First-principles data

compound  symmetry  system  observed  method  result
MgFe10ZnO16  Cm  -  -  r2SCAN  net magnetic moment μ 0.0 μB/atom
TaTeSe  -  two-dimensional crystal, uniaxial ΔL/L$_{0}$ = +0.8% along the in-plane direction orthogonal to a shortest lattice vector  -  PBEsol  WF 5.0 eV
dwornikite (H$_{2}$NiSO$_{5}$)  -  +1% strain applied along the [001] axis  H2NiSO5 (monoclinic kieserite type (alpha), C2/c): a = 6.829, b = 7.605, c = 7.463 Å (single crystal, 293 K, C2/c setting, single-crystal XRD, on the paper's own axes); unstrained H2NiSO5 (monoclinic, C2/c): density 3.357 g/cm³ (293 K, X-ray density, powder X-ray diffraction)  PBE  lattice parameter along the a axis 6.755 angstrom; unit cell dimension b 7.788 angstrom; c-axis lattice parameter 7.567 angstrom; mass density 3.221 g/cm^3; mean NN distance 1.392 angstrom; shortest S–X distance (X in the first shell) 1.479 angstrom
orthorhombic perovskite BaTiO$_{3}$  -  +3% biaxial strain in (001), no Poisson relaxation  unstrained BaTiO3 (tetragonal, P4mm): band gap 3.26 eV (298 K)  LDA  calculated band gap 2.1 eV
CoNiGeSi  P21/m  -  -  PBEsol  shortest Ge–X distance (X in the first shell) 2.338 angstrom; maximum first-shell Ge–neighbour separation r$_{max}$ 2.673 angstrom
trigonal CaAgFeF$_{6}$  P$\bar{3}$1c  -  -  PBE+U  lattice parameter along the a axis 5.684 angstrom; c-axis lattice parameter 9.606 angstrom
MoSSe  -  sheet  -  GFN1-xTB (tight binding)  average two-dimensional elastic modulus E$_{2D}$ 76.31 N/m
SrCaFe2O6  P4/mmm  -  -  PBE  lattice parameter along the a axis 3.820 angstrom; c-axis lattice parameter 7.626 angstrom; mass density 5.005 g/cm^3; mean NN distance 2.058 angstrom
tetragonal TeMoO$_{6}$  P4mm  -  -  HSE06  calculated smallest valence-to-conduction band gap at the same k-point 2.482 eV
delta-MoN  P6$_{3}$mc  -3% strain applied along the [0001] axis  unstrained MoN (P63mc): volume 10.01 Å³/atom (diffraction)  PBEsol  V/N 10 Å3/atom
rhombohedral B$_{2}$NAs  R3m  -  -  PBE  formation energy 0.2 eV atom⁻¹
PbSnSeTe  P4/mmm  -3% biaxial strain in the (001) plane  -  PBEsol  energy relative to the unstrained structure 26.52 meV/atom; ⟨σ$_{∥}$⟩ (tension positive) -5.074 GPa
monoclinic ordered Si$_{0.375}$Ge$_{0.625}$  Cm  (001)-plane biaxial strain: +1%  -  PET-OMat-S (machine-learned potential)  V/N 23 Å3/atom
monoclinic Sb$_{2}$Sc$_{2}$Se$_{3}$Te$_{3}$  Pm  -  -  PBE+D3(BJ)  V/N 25 Å3/atom
Sr2HfRuO6  P4/mbm  -  -  SevenNet-0 (machine-learned potential)  V/N 13 Å3/atom
hexagonal BP  P6$_{3}$/mmc  +0.5% strain applied along the [1$\bar{1}$00] axis  unstrained BP (F-43m): volume 11.68 Å³/atom (diffraction)  vdW-DF-cx  V/N 16 Å3/atom